* La-Ir-In compound La$_2$IrIn$_8$ (P4/mmm), (001)-plane biaxial strain: +3.6%: optB88-vdW density of states within about 0.4 eV of the Fermi level 0.493 states/eV per atom, energy relative to the unstrained cell 21.74 meV/atom, mean in-plane stress, positive in tension 3.405 GPa
* tetragonal TiBaO$_3$ (P4mm): RPBE+U (remark: without LO-TO splitting) top optical phonon 586 cm-1; vs observed: highest zone-centre phonon 515 cm⁻¹ (single crystal, Raman)
* RuSi$_2$ (ruthenium silicide) (Fm-3m): DFT-LDA volume 15 Å³/atom
* ordered Mg$_{0.5}$Cd$_{0.5}$Sn$_{0.5}$Ge$_{0.5}$O$_3$ (R3), +3% biaxial strain in (0001), no Poisson relaxation: GLLB-SC hole mass (harmonic mean over directions) 2.183 m_e
* ordered Hf$_{0.25}$Zr$_{0.75}$O$_2$ (Pmm2), -1.2% strain applied along the [001] axis: HSE06@PBE computed smallest direct gap 6.166 eV
* CuBr$_2$ (copper bromide) (P-3m1): rev-vdW-DF2 volume 23 Å³/atom; vs observed: CuBr2 (C2/m): volume 25.58 Å³/atom (293 K, diffraction)
* Sb$_2$Te$_3$, free-standing 2D crystal, isotropic in-plane strain of -1%: PET-OMat-S (machine-learned potential) energy relative to the unstrained cell 1.353 meV/atom, mean in-plane stress, positive in tension -0.665 N/m
* sulvanite-type NbCu$_3$S$_4$, using the Cu$_3$VS$_4$ cell parameters: HSE06 hybrid DFT computed band gap 2.7 eV
* Nb (Im-3m), (001)-plane biaxial strain: +0.75%: GGA-PBE density of states within about 0.2 eV of the Fermi level 1.548 states/eV per atom, mean Fermi velocity 5.458 10⁵ m/s, energy relative to the unstrained cell 1.505 meV/atom, mean in-plane stress, positive in tension 1.649 GPa
* Ca$_4$SnPbO$_8$ (calcium tin lead oxide) (P2/m), (100)-plane biaxial strain: -3%: GGA-PBE (remark: doubtful) hole mass (harmonic mean over directions) 2.160 m_e
* Ti2SiGe (Pmmm): GGA-PBE energy of formation -0.5 eV/atom
* 1T-HfS2 (P-3m1), -3% biaxial strain in the (0001) plane: optB88-vdW computed smallest direct gap 1.772 eV